First-principles data

[PET-OMAD-S (machine-learned potential)] Nowotny–Juza lithium zinc arsenide: bulk modulus = 58 GPa
[GGA-PBEsol] rock-salt TaC [Fm-3m]: bulk modulus = 347 GPa [experiment: bulk modulus = 330 GPa (298 K, isothermal)]
[r²SCAN] B2 ZrRu [Pm-3m]: bulk modulus = 192 GPa
[AM05] CsCl-type caesium bromide [Pm-3m]: bulk modulus = 14 GPa [experiment: bulk modulus = 15.7 GPa (B2 (CsCl-type))]
[MACE-MPA-0 (machine-learned potential)] hexagonal AlRu [P6_3/mmc], in the AlCu lattice: bulk modulus = 229 GPa [experiment: unstrained AlRu (Pm-3m): bulk modulus = 208 GPa]
[GGA-PBEsol] cubic KH (potassium hydride) [Fm-3m]: bulk modulus = 15 GPa [experiment: bulk modulus = 15.6 GPa (powder, high-pressure X-ray diffraction)]
[GGA-PBEsol] zinc blende ZnO, under 5 GPa: bulk modulus = 169 GPa [experiment: ZnO (wurtzite, P63mc) at ambient pressure: bulk modulus = 139.4 GPa]
[GGA-PBEsol] rock salt lanthanum monoantimonide [Fm-3m]: bulk modulus = 58 GPa [experiment: bulk modulus = 71.5 GPa]
[r²SCAN] tetragonal NbTi3N4 [P4/mmm]: bulk modulus = 303 GPa
[GGA-PBEsol] beta-carborundum: bulk modulus = 221 GPa [experiment: bulk modulus = 220 GPa (β)]
[PET-OMAD-S (machine-learned potential)] InGaB2N4 [I-4]: bulk modulus = 244 GPa
[PET-OMat-S (machine-learned potential)] hexagonal IrCu [P-6m2]: bulk modulus = 222 GPa
[LDA] tetragonal GePbC2 [P-4m2]: bulk modulus = 152 GPa
[GGA-PBE] oldhamite (calcium monosulfide), under 3 GPa: bulk modulus = 69 GPa [experiment: CaS (Fm-3m): bulk modulus = 64 GPa (high-pressure equation of state)]
[GGA-PBEsol] YScNi2Bi2 [P-4m2]: bulk modulus = 94 GPa
[PET-OMAD-S (machine-learned potential)] tetragonal BAl2P2As [I-4m2]: bulk modulus = 96 GPa